Formula, Space group, Case, Method, Remark, top zone-centre optical mode [cm^-1], lab value
AgRhSe2, R3m, -, PBEsol, without LO-TO splitting, 230, -
Cs2Co4Se3S, Amm2, -, r²SCAN, doubtful; without LO-TO splitting, 308, -
Lu2C3N6, R32, +1.5% biaxial strain in the (10-10) plane, r²SCAN, without LO-TO splitting, 2075, unstrained Lu2C3N6 (R-3c): highest zone-centre phonon = 2080 cm⁻¹ (infrared)
CoN, F-43m, -, PBEsol, without LO-TO splitting, 644, -
SnSe2, R3m, -, optPBE-vdW, without LO-TO splitting, 185, -
ScSbSe, I4/mmm, -, SOGGA11, without LO-TO splitting, 225, -
Co2AlSi2, P-3m1, "+3% equibiaxial strain in (0001), other strain components zero", r²SCAN, without LO-TO splitting, 423, -
Ca2VAsO7, Cm, uniaxial strain ∥ [100]: -0.5%, PBEsol, without LO-TO splitting, 917, -
Ag2ScGe, P4/mmm, -, HSE06, without LO-TO splitting, 237, -
ordered Ta0.25Nb0.75Mo, Pmmm, "+1.6% strain along [010], no Poisson relaxation", r²SCAN, without LO-TO splitting, 247, -
BeCu2SnSe4, I-42m, keeping the BeCu2SnS4 lattice, PET-OMat-S (machine-learned potential), without LO-TO splitting, 643, -
V3Ni2, I4/mmm, uniaxial strain ∥ [001]: +1%, PBEsol, without LO-TO splitting, 306, -
Sc3CuIn2Al3, P-62m, -, PBEsol, without LO-TO splitting, 332, -
ordered In0.75Ga0.25As, P3m1, -, PBEsol, without LO-TO splitting, 244, -
LiGaS2, I-42d, on the lattice of LiInS2, r²SCAN, without LO-TO splitting, 320, -
BaSrLa2Ag8, Immm, -, PET-MAD-S 1.6 (machine-learned potential), without LO-TO splitting, 153, -